DFT results

Task: estimate the r2SCAN result for double perovskite Ba2CdWO6 (Fm-3m).
Answer: calculated band gap 3.5 eV

Q: What does HSE06 give for PdGeS (Pca21) (+0.75% biaxial strain in the (010) plane)?
A: The calculated band gap is 0.5 eV.

Task: estimate the HSE06 result for Ba4CuAgIn2O8 (I4/mmm).
Answer: calculated band gap 0.0 eV

Q: What does HSE06 give for SrMgCu2As2 (P-3m1)?
A: The calculated band gap is 0.4 eV.

Q: What does HSE06 give for CdCN2 (R-3m) (-0.8% biaxial strain in the (0001) plane)?
A: The calculated band gap is 3.6 eV.

Q: What does HSE06 give for In4GaN5 (I-4)?
A: The calculated band gap is 0.9 eV.
Experimentally, Ga0.2In0.8N (alloy, P63mc) has a band gap of 0.98 eV (film, 10 K, photoluminescence).

Task: estimate the HSE06 result for Ca4Ni4Si3Ge (R3) (+4.5% biaxial strain in the (0001) plane).
Answer: calculated band gap 0.0 eV

Task: estimate the GW (G0W0 from HSE06) result for CTe2 (Pbcn).
Answer: calculated band gap 2.5 eV

Q: What does MN15 give for TlAsP2Se6 (P21) (on the lattice of TlAsP2S6)?
A: The calculated band gap is 2.8 eV.

Task: estimate the HSE12 result for LaAg5Se4 (C2/m).
Answer: calculated band gap 0.9 eV

Q: What does evGW@r²SCAN give for InGaAl8As4P6 (Pm) (+1.5% biaxial strain in the (001) plane)?
A: The calculated band gap is 2.2 eV.

Q: What does HSE06 give for TaPd (P4/nmm) (-2% uniaxial strain along [100])?
A: The calculated band gap is 0.0 eV.

Q: What does r2SCAN give for TaAgCu (P4/nmm) (-1.5% uniaxial strain along [100], other dimensions held)?
A: The calculated band gap is 0.0 eV.

Task: estimate the GLLB-SC result for Ag3PS4 (Pmn21) (-3.6% uniaxial strain along [010], other dimensions held).
Answer: calculated band gap 2.6 eV
Experimentally, unstrained Ag3PS4 (Pmn21) has a band gap of 2.43 eV (powder, diffuse reflectance).

Q: What does r2SCAN give for ScNi2TaO6 (R3)?
A: The calculated band gap is 2.5 eV.

Q: What does LDA give for Fe3Co4Pd (Pm)?
A: The calculated band gap is 0.0 eV.